First-principles data

| crystal | space group | system | method | remark | result | experimental value |
|---|---|---|---|---|---|---|
| Mg2Ca | P63/mmc | neutral Mg-on-Ca antisite defect (Mg_Ca), 36-atom cell, Mg-rich | r2SCAN+D4 | doubtful: it includes the strain energy of another functional's geometry | formation energy E_f 0.2 eV | - |
| Ga2AsN(010) slab | Cm | 10.7 Å film | PET-MAD-S 1.6 (machine-learned potential) | - | surface formation energy 0.6 J m⁻² | - |
| aluminum tantalate | C2/m | - | r2SCAN | - | unit cell dimension a 12.14 Å; cell parameter along the b axis 3.781 Å; cell length c 6.463 Å | a = 12.135, b = 3.776, c = 6.449 Å (database entry for the structure in Z. Anorg. Allg. Chem. 596, on the paper's own axes) |
| delafossite copper indium oxide(11-20) slab | R-3m | 10.1 Å film | LDA+U | - | valence band maximum below the vacuum level 5.2 eV | - |
| PtSnS4 | P2/m | 2D form, 3 layers | PBE+D3(BJ) | - | CBM effective mass 0.64 m_e | - |
| InGaPSb | R3m | (11-20) surface, 8.6 Å film | PBEsol | - | valence band maximum below the vacuum level 4.7 eV | - |
| alpha-lithium aluminum oxide | - | - | r2SCAN+D3(BJ)-ATM | - | incompressibility 160 GPa | - |
| schreibersite (triiron phosphide) | - | neutral P-on-Fe antisite defect (P_Fe) (next to 12 Fe and 2 P), 32-atom cell | PBEsol | - | density of states N(E) averaged over approximately E_F ± 0.4 eV 0.950 states/eV per atom; spin polarization near E_F -21.86 %; net μ_spin per cell 37.61 μB; highest spin magnetic moment among all atomic sites 2.105 μB | - |
| MgCdTe2 | P3m1 | (11-20) surface, 7.0 Å film | HSE06@PBE | - | valence band maximum below the vacuum level 6.1 eV | - |
| niobium disilicide | P3212 | neutral vacant Nb site (Va_Nb), 27-atom cell | r2SCAN | - | mean radial displacement of the defect's first coordination shell (positive outward) -0.062 Å; maximum displacement of a host atom from its unrelaxed position 0.158 Å | - |
| GaAlO3 | R32 | N substituting for O (site 2 of 2), 16.7% N | PBE | - | unit cell dimension a 4.968 Å; cell length c 13.36 Å; avg. dopant–NN distance (4 neighbors) 2.011 Å; volume change per atom 2.180 % | - |
| ordered Mg0.5Zn0.5O(11-20) slab | R3m | 8.1 Å film | PET-OMat-S+D3(BJ) (machine-learned potential) | - | surface formation energy 1.5 J m⁻² | - |
| ZnIn2Se4 | I-4 | neutral Zn vacancy, under -1% of biaxial strain in the (001) plane, 35-atom cell, from the pure elements | MACE-MPA-0 (machine-learned potential) | - | formation energy E_f 2.7 eV | - |
| GaVC2 | R3m | neutral Ga-on-V antisite, 28-atom cell | PBEsol | - | mean radial displacement of the defect's first coordination shell (positive outward) 0.100 Å; maximum displacement of a host atom from its unrelaxed position 0.141 Å | - |
| 2H-silicon carbide(10-10) slab | P63mc | 8.0 Å film, hydrogen-capped | PBE | - | calculated direct gap E_g,dir 3.158 eV | bulk SiC (cubic, F-43m): smallest direct gap = 6.0 eV (300 K) |
| AlInNSb(11-20) slab | P3m1 | 5.8 Å film | PBEsol | doubtful | density of states N(E) averaged over approximately E_F ± 0.2 eV 0.099 states/eV per atom | - |